{"compound": "NbTa3B4", "space_group": "Pmm2", "method": "PBEsol", "formation energy [eV per atom]": -0.86}
{"compound": "HgCdTe2", "space_group": "P-4m2", "method": "r2SCAN", "calculated smallest direct gap [eV]": 0.254}
{"compound": "AgC2N3", "space_group": "Cmcm", "method": "PET-MAD-S 1.6+D3(BJ) (machine-learned potential)", "formation energy [eV per atom]": 0.33}
{"compound": "pyrochlore La2Zr2O7", "system": "+2% biaxial strain in the (001) plane", "method": "LDA", "mean electron effective mass [electron masses]": 0.87}
{"compound": "Ga8N2AsP3Sb2", "space_group": "C2", "method": "evGW0@PBEsol", "onset of strong absorption (10 per μm) [eV]": 2.435, "reflectance at 589 nm [%]": 34.69, "refractive index at 589 nm": 3.855, "extinction coefficient at 589 nm": 0.198, "refractive index at 193 nm": 1.916, "extinction coefficient at 193 nm": 2.547}
{"compound": "W2V2STe7", "space_group": "P3m1", "system": "+1% biaxial strain in the (0001) plane", "method": "r²SCAN+rVV10", "net magnetic moment [μB per atom]": 0.16}
{"compound": "CuAlTe2", "space_group": "Pm", "method": "HSE06+D3(BJ)", "calculated band gap [eV]": 1.28, "measured": "CuAlTe2 (chalcopyrite, I-42d): band gap = 2.06 eV (300 K)"}
{"compound": "Cd2Zn3Ga3", "space_group": "R32", "system": "+3% biaxial strain in the (0001) plane, other dimensions held", "method": "PBEsol", "remark": "doubtful", "density of states within about 0.2 eV of the Fermi level [states/eV per atom]": 0.356}
{"compound": "TaAlGe", "space_group": "Cmcm", "method": "r2SCAN", "density of states within about 0.2 eV of the Fermi level [states/eV per atom]": 0.254}
{"compound": "SbS", "space_group": "P-3m1", "system": "+0.5% biaxial strain in the (0001) plane", "method": "r²SCAN+D4", "volume [Å³ per atom]": 26.0}
{"compound": "wurtzite GaP", "space_group": "P6_3mc", "method": "r2SCAN", "hole mass (harmonic mean over directions) [m_e]": 0.283, "measured": "GaP (F-43m): hole mass = 0.6 m_e (single value)"}
{"compound": "SnBi4S7", "space_group": "Cm", "system": "-3% uniaxial strain along [100]", "method": "PBEsol", "volume [Å³ per atom]": 24.7}
{"compound": "WO3", "space_group": "P-421m", "system": "-2.4% uniaxial strain along [001]", "method": "HSE06", "calculated band gap [eV]": 2.89, "measured": "unstrained WO3 (phase not stated): band gap = 2.8 eV (orthorhombic)"}
{"compound": "NiFe3", "space_group": "R-3m", "method": "MACE-MPA-0 (machine-learned potential)", "formation energy [eV per atom]": 0.02}
{"compound": "Sn4GeS4Se6", "space_group": "P3m1", "system": "+3.6% uniaxial strain along [0001], other dimensions held", "method": "HSE06+D3", "calculated smallest direct gap [eV]": 1.061, "energy relative to the unstrained cell [meV/atom]": 1.272, "uniaxial stress, positive in tension [GPa]": 0.510}
{"compound": "Pb3Si3N8", "space_group": "P-6", "method": "GAM", "lowest optical phonon at the zone centre (negative if imaginary) [cm⁻¹]": -136.8}
{"compound": "Cr3Al4Ga4", "space_group": "Cm", "method": "BEEF-vdW", "calculated band gap [eV]": 0.00}
{"compound": "Zr4GaSi", "space_group": "I422", "system": "at 1.5 GPa", "method": "PBEsol", "density of states within about 0.2 eV of the Fermi level [states/eV per atom]": 0.742}
{"compound": "GeH2I2", "space_group": "C2/m", "method": "rVV10", "remark": "doubtful: it relaxed to a cell whose proportions differ from the given one's by over 8%", "volume [Å³ per atom]": 27.1}
{"compound": "PbSi5Ge6", "space_group": "P3m1", "system": "at 0.5 GPa", "method": "LDA", "density of states within about 0.4 eV of the Fermi level [states/eV per atom]": 0.167}
{"compound": "GdGa2Sb", "space_group": "P4/mmm", "method": "SevenNet-l3i5 (machine-learned potential)", "remark": "without LO-TO splitting", "highest zone-center phonon frequency [cm⁻¹]": 113}
{"compound": "MoPtGa", "space_group": "Cmmm", "system": "-1% uniaxial strain along [100]", "method": "HSE06", "remark": "doubtful: it relaxed to a cell whose proportions differ from the given one's by over 8%", "density of states within about 0.2 eV of the Fermi level [states/eV per atom]": 0.254, "energy relative to the unstrained cell [meV/atom]": 0.157, "uniaxial stress, positive in tension [GPa]": -0.652}
{"compound": "polar orthorhombic ZrO2", "system": "+4.5% shear strain between [010] and [100]", "method": "DD-RSH-CAM", "calculated smallest direct gap [eV]": 6.649, "measured": "unstrained ZrO2 (monoclinic, P21/c): smallest direct gap = 5.3 eV (electron energy loss spectroscopy)"}
{"compound": "Co4Al3Si", "space_group": "P4/mmm", "system": "at 10 GPa", "method": "PBEsol", "density of states within about 0.2 eV of the Fermi level [states/eV per atom]": 0.515, "spin polarisation near the Fermi level [%]": 17.34, "largest spin moment on one atom [μB]": 0.420}